DFT results

At the DFT (PBEsol) level, Y₄HfRu (P4/mmm) (on the lattice of Sc4HfRu) shows an electronic DOS in a window of about ±0.2 eV centered on the Fermi energy of 0.995 states/eV per atom, an intraband plasma frequency ωp (isotropic average) of 4.276 eV, an in-plane Drude plasma frequency of 4.608 eV, a free-carrier plasma energy in the c direction of 3.520 eV, a direction-averaged resistivity scaling figure of merit (ρ0λ) of 10.88 10⁻¹⁶ Ω m² and an ab-plane ρ × λ of 9.124 10⁻¹⁶ Ω m².

According to GW (G0W0@r²SCAN), Sc₂S₃ (R3̄c) has a calculated minimum direct energy gap of 3.254 eV. When Sc2S3 (Fddd) is measured, the band gap is 2.53 eV (powder, diffuse reflection spectroscopy).

At the DFT (PBEsol) level, ZrNiCuAl (P6̄m2) shows a lowest optical phonon frequency at Γ (imaginary shown as negative) of 123.4 cm⁻¹, an e-ph resistivity at room temperature (I ∥ ab) of 37.76 μΩ cm, a ρph(300 K) along c of 108.0 μΩ cm, a λ of 0.457 and an electron mean free path at room temperature of 3.875 nm.

At the AM05 level, Ca₆Mg₂Cu₃Ag (I4mm) shows an electronic DOS in a window of about ±0.4 eV centered on the Fermi energy of 0.730 states/eV per atom.

According to DFT (r2SCAN), Cs2SCl4Br2 (I4/mmm) has a CBM effective mass of 0.60 mₑ.

At the DFT (PBEsol) level, La₂Ag₄ZnIn₃ (Amm2) shows a mean bond length at the In site for 5-fold coordination of 2.724 Å.

According to HISS, YCd₂PO₆ (R3̄) has a CBM effective mass of 0.38 mₑ.

At the PET-OMat-S (machine-learned potential) level, ReTiB₂ (Amm2) shows a lowest optical phonon frequency at Γ (imaginary shown as negative) of 218.9 cm⁻¹.

At the vdW-DF2 level, BaAg₂AlS₄ (I222) shows an average volume per atom of 25 Å3/atom.

According to vdW-DF-C09, GeS₂ (Pnnm) has a calculated band-gap energy of 0.0 eV. As measured, GeS2 (amorphous) has an optical gap of 3.15 eV.

According to DFT-LDA, HfSn₂S₃Se₃ (R3) (on the lattice of TiSn2S3Se3) has a calculated band-gap energy of 0.3 eV.

According to DFT-LDA, NiB (Pnma) has an electronic DOS in a window of about ±0.2 eV centered on the Fermi energy of 0.390 states/eV per atom and an energy relative to the Cmcm phase of 4.74 meV atom⁻¹.

At the SCAN+rVV10 level, V₆PtNi (Pm3̄) shows a formation energy from the elements of -0.4 eV/atom.

According to DFT (r2SCAN), SnSi₄O₉ (C2) has an average volume per atom of 11 Å3/atom.

At the PET-OMat-S+D3(BJ) (machine-learned potential) level, Bi3SbSe2Te4 (R3m) (-0.75% uniaxial strain along [1-100]) (remark: without LO-TO splitting) shows a highest phonon wavenumber at q = 0 (without LO–TO splitting) of 170 cm⁻¹.

According to PET-OMat-S (machine-learned potential), Tl₂HSBr (P4mm) has a formation energy from the elements of -0.5 eV/atom.

According to DFT (r2SCAN), W₂NiPt (Pmmm) has an average volume per atom of 14 Å3/atom.

According to r²SCAN+SOC, GeSiC (P3m1) (at 9 GPa) has an average volume per atom of 13 Å3/atom.

According to hybrid DFT (HSE06), CsKTl₂Pb₂ (P4mm) has a Voigt–Reuss–Hill shear modulus of 7.17 GPa, a Young's modulus E in the Hill approximation of 18.09 GPa, a C11 of 31.76 GPa, a C12 of 14.24 GPa, a C13 of 6.94 GPa and a C33 of 11.84 GPa.

According to rev-vdW-DF2, V (Fddd) has a calculated band-gap energy of 0.0 eV. Experiment gives V (Im-3m) a band gap of 0 eV (a metal, no gap).

According to DFT (PBEsol), AgAlS2 (P-4m2) (at 0.5 GPa) (remark: without LO-TO splitting) has a highest phonon wavenumber at q = 0 (without LO–TO splitting) of 460 cm⁻¹.

According to EV93, NaAgNb₆O₁₆ (C2) has a CBM effective mass of 1.63 mₑ.

According to DFT (PBEsol), InB₃N₄ (Cm) (remark: without LO-TO splitting) has a highest phonon wavenumber at q = 0 (without LO–TO splitting) of 1215 cm⁻¹.

According to EAM (force field), Ta₆AgPd₃ (Amm2) has an average volume per atom of 18 Å3/atom.

At the DFT-LDA level, Re₂SSeTe₂ (P3m1) shows an average volume per atom of 21 Å3/atom.

According to DFT (PBEsol), Mg₂PbHg₃Se₃Te₃ (Cm) has an average volume per atom of 32 Å3/atom.

According to DFT (PBEsol), Bi₂O₂Te (I4/mmm) (-0.8% biaxial strain in the (110) plane) has an electronic DOS in a window of about ±0.2 eV centered on the Fermi energy of 0.054 states/eV per atom, a ΔE vs. the undeformed cell of 1.234 meV atom⁻¹ and an average in-plane stress (tensile positive) of -1.281 GPa.

At the DFT (PBEsol) level, KHBr₂ (P6₃/mmc) shows a C33 of 20.64 GPa, a C44 of 1.08 GPa, an isotropic Poisson ratio (VRH) of 0.416, a longitudinal wave velocity of the polycrystalline aggregate of 2.323 km s⁻¹, a polycrystalline transverse sound velocity of 0.879 km s⁻¹ and a Debye temperature (elastic) of 90.07 K.

According to DFT (PBEsol), Rb₂PdF₃Cl (Amm2) has an average volume per atom of 22 Å3/atom.

At the DFT (r2SCAN) level, Pt₄Rh₆LiAu (I4/mmm) shows a lowest optical phonon frequency at Γ (imaginary shown as negative) of 65.19 cm⁻¹.

According to DFT (PBEsol), In₄P₃N (R3m) has a formation energy from the elements of 0.0 eV/atom.

At the revTPSS level, CsCo₂P₂ (I4/mmm) (+0.8% uniaxial strain along [001]) shows an electronic DOS in a window of about ±0.2 eV centered on the Fermi energy of 0.465 states/eV per atom.